tetragonal Ga₂Se₂Te [I4₁md], Ti_Ga, 1 out of 16
functional: HSE06
remark: doubtful
theoretical largest gap near E_F: 1.986 eV

orthorhombic SrH₄N₂ [Fddd], Lu_Sr, 1 out of 4
functional: HSE06
remark: doubtful
net spin magnetic moment per cell: 0.250 μB
maximum local spin moment: 0.006 μB

monoclinic NbWMoSe₆ [Cm], two-dimensional (2D) nanosheet, layer count 1
functional: rev-vdW-DF2
remark: doubtful: it includes the strain energy of another functional's geometry
heat of formation: -0.61 eV atom⁻¹

tetragonal rutile tin dioxide (1 0 1) surface, 5.3 Å slab
functional: r²SCAN+SOC
electron affinity (EA): 6.10 eV
measured: SnO2 (P42/mnm): electron affinity 4.5 eV

tetragonal ScHfCo₂ (1 1 0) surface [P4/mmm], 8.8 Å slab
functional: HSE06
theoretical energy band gap: 0.00 eV

tetragonal MgGa₂Te₄ [I4̄], Bi_Mg, 1 out of 5
functional: r²SCAN+D3(BJ)
remark: doubtful: a missing or small moment may come from starting with too little spin, or none
theoretical largest gap near E_F: 1.310 eV
theoretical energy of the lowest unoccupied state relative to the highest occupied state: 0.000 eV

trigonal silver aluminum sulfide [P3m1], Cr_Ag, 1 out of 9
functional: PBEsol
substitutional energy: 0.79 eV

rhombohedral NaCd₄P₃ (112̄0) surface [R3̄m], 6.5 Å slab
functional: HSE06
specific surface energy: 0.61 J/m²

C14 Laves phase ScTc2 [P63/mmc]
functional: SCAN+rVV10
density of states within about 0.4 eV of the Fermi energy: 0.836 states/eV per atom

hexagonal RbLuO₂ (112̄0) surface [P6₃/mmc], 5.1 Å slab
functional: HSE06
ionization energy: 3.57 eV

orthorhombic Pd₃Cu₂In (0 1 0) surface [Cmmm], 18.5 Å slab
functional: HSE06
work function φ: 4.39 eV

t-hafnium oxide
functional: r2SCAN
isotropic shear modulus μ (Hill approximation): 69.22 GPa
polycrystalline Young's modulus (Hill): 186.8 GPa
stiffness matrix element C11: 407.6 GPa
stiffness matrix element C12: 252.8 GPa
stiffness matrix element C13: 68.89 GPa
stiffness matrix element C33: 328.5 GPa
measured: HfO2 (P21/c): shear modulus 109.2 GPa (powder, sonic resonance at room temperature); HfO2 (monoclinic, P21/c): Young's modulus 240 GPa (298 K)

monoclinic In₆GaSn₂ (1 0 0) surface [C2/m], 6.2 Å slab
functional: BEEF-vdW
work function φ: 4.28 eV

monoclinic Ti₅Se₈ [C2/m], S_Se (site 3 of 3), 1 out of 16
functional: HSE06
remark: doubtful: the k-mesh, or the interpolation on it, may be too coarse
density of states within about 0.4 eV of the Fermi energy: 0.399 states/eV per atom

MoTe2 [P63mc], sheet, 3 layers
functional: r2SCAN
remark: doubtful
electron affinity (EA): 3.90 eV
measured: MoTe2 (P63/mmc): electron affinity 4.14 eV (film, 5.6 nm, UPS valence edge combined with the Tauc gap)

monoclinic RbSc₅Se₈ [C2/m]
functional: LDA
remark: doubtful
electron effective mass m*: 0.63 m₀

hexagonal gallium(II) sulfide, Sb_Ga, 1 out of 16
functional: evGW0@PBEsol
theoretical largest gap near E_F: 1.557 eV
theoretical energy of the lowest unoccupied state relative to the highest occupied state: 1.557 eV
measured: undoped GaS (P63/mmc): band gap 2.53 eV

orthorhombic CoNi₅Si₆ [Pmm2], neutral Si_Ni (site 2 of 5), 48-atom supercell
functional: PBEsol
density of states within about 0.4 eV of the Fermi energy: 0.332 states/eV per atom

Ni6AuIn3Sn2 [Pmm2]
functional: r²SCAN+SOC
density of states within about 0.4 eV of the Fermi energy: 0.604 states/eV per atom

monoclinic Mg₃InAlN₄ [Cc], neutral Vac_N (next to 1 Al, 1 In and 4 Mg), 36-atom simulation cell, with respect to the elemental phases
functional: HSE06
remark: doubtful: it includes the strain energy of another functional's geometry
defect formation enthalpy ΔH_f: 2.60 eV

trigonal Ta₂Nb (101̄0) surface [P3̄m1], 4.0 Å slab
functional: r2SCAN
avg. NN distance r_NN: 2.614 angstrom
slab thickness between the outermost nuclei: 2.366 angstrom
smallest interatomic separation: 2.521 angstrom

Fe3Co4Ge2 [P-3m1], (0001) surface, 7.4 Å film
functional: PBEsol
density of states within about 0.2 eV of the Fermi energy: 0.334 states/eV per atom
degree of spin polarisation around E_F: 21.17 %
maximum local spin moment: 2.940 μB

Cd3InAlO6 [R3m], neutral O vacancy (site 2 of 6), 33-atom cell
functional: HSE06
theoretical largest gap near E_F: 0.742 eV
theoretical energy of the lowest unoccupied state relative to the highest occupied state: 0.444 eV

monoclinic Ti₈Nb₂CrSb₅ [C2], Bi_Sb (next to 2 Nb and 8 Ti), 1 out of 10
functional: r²SCAN+rVV10+SOC
density of states within about 0.4 eV of the Fermi energy: 0.800 states/eV per atom

monoclinic NiCu₂Sn₄ [C2/m]
functional: PBEsol
Debye temperature (elastic): 270.7 K

monoclinic Zr₂PdNiGe₄ [Pm], Sb_Ge (next to 3 Ge, 2 Ni, 2 Pd and 2 Zr), 1 out of 16
functional: r2SCAN
density of states within about 0.4 eV of the Fermi energy: 0.381 states/eV per atom

tetragonal WFe₂Ni (1 0 0) surface [I4̄m2], 7.2 Å slab
functional: PBEsol+DMFT
largest paramagnetic-state d-shell local moment at long times: 2.410 μB
largest instantaneous d-shell magnetic moment: 2.682 μB

orthorhombic CdSiPAs [I2₁2₁2₁]
functional: r2SCAN
volume: 22.5 Å³ per atom

monoclinic Ti₃Mo₄RuN₈ [Cm], neutral Vac_N (site 6 of 8), 32-atom simulation cell, with respect to the elemental phases
functional: r²SCAN+D3(BJ)+SOC
remark: doubtful: it includes the strain energy of another functional's geometry
defect formation enthalpy ΔH_f: 1.21 eV

rhombohedral BaTl₂Cr₂O₈ [R3̄m], neutral Oᵢ, 26-atom supercell
functional: HSE06
remark: doubtful
theoretical largest gap near E_F: 1.837 eV

PtNi6 [R-3]
functional: r²SCAN+rVV10
density of states within about 0.4 eV of the Fermi energy: 1.153 states/eV per atom
degree of spin polarisation around E_F: -75.04 %
maximum local spin moment: 0.824 μB

GeS2 [Fdd2], (100) surface, 11.9 Å film
functional: TPSS
remark: doubtful: the cells may differ in a second way, such as a distortion that only some of them made, so their differences needn't come from the stated change
ionization energy: 6.26 eV